PBEsol+DMFT at 600 K, paramagnetic gives manganese(III) oxide (C2/c) (double counting: following, kelvin: 600) a paramagnetic DMFT band gap of 1.4 eV, a largest long-time local moment (z component, paramagnetic DMFT) of 3.9 μB and a largest equal-time local moment along one axis in DMFT of 3.97 μB. As measured, Mn2O3 (ζ, perovskite, P-1) has a band gap of 0.45 eV (direct).
DFT-r2SCAN gives CoGd6Si3 (Immm) a magnetic moment per atom of 4.6 μB/atom.
DFT-PBE predicts that Pt3Ta (Pm-3m) has a cell volume per atom of 16 Å³ per atom. In the lab, Pt3Ta (Pmmn) shows a volume of 15.39 Å³/atom (diffraction).
r²SCAN+U fit to orders, Monte Carlo predicts that VLiOF3 (P21) has a Curie temperature from exchange parameters fitted to energies of magnetic configurations of 24 K.
DFT-PBEsol gives PtNiSc2 (Fm-3m) a PBEsol temperature derivative of pressure at constant volume and 300 K of 5.20 MPa/K.
DFT-r2SCAN predicts that Ba2BC3N3 (Cm) has a mass density of 3.37 g/cm^3, an energy relative to competing phases of 396 meV per atom and a cohesive energy of 5.71 eV/atom.
r²SCAN+U gives MnCo3O4 (Pmn21) a mass density of 5.01 g/cm^3 and an energy relative to competing phases of 8 meV per atom.
DFT-r2SCAN gives CsBaAl2Si2 (P-3m1) a shear modulus G of 29 GPa and an elastic modulus of 69 GPa.
DFT-PBE predicts that MnCa2SbO6 (P21/c) has a mass density of 4.90 g/cm^3, a cohesive energy of 5.08 eV/atom and a DOS at the Fermi level of 0.16 per eV per atom.
DFT-r2SCAN gives ReSnF6 (R-3) a mass density of 5.32 g/cm^3 and a cohesive energy of 4.33 eV/atom.
DFT-PBE gives lead aluminate (P1) a cell volume per atom of 16 Å³ per atom. In experiments on it, the volume is 14.14 Å³/atom (diffraction).
PET-MAD corrected by r²SCAN, by classical dynamics at 300 K predicts that alpha-boron oxide (temperature: 1200) has a linear CTE at room temperature (MD, DFT-corrected potential) of 17.5 ×10⁻⁶ K⁻¹.
DFT-r2SCAN gives vanadyl arsenate (Cc) (no spin) a formation energy of -1.9 eV/atom.
DFT-PBEsol predicts that PdNa2P (R3m) has a mass density of 3.97 g/cm^3 and a DOS at the Fermi level of 0.37 per eV per atom.
r²SCAN+U+rVV10 gives MnKCs2Cl6 (I4/mmm) a calculated direct gap Eg^dir of 0.58 eV.
r²SCAN+rVV10 predicts that TlLaHf2S6 (P21/m) has a B0 of 53 GPa.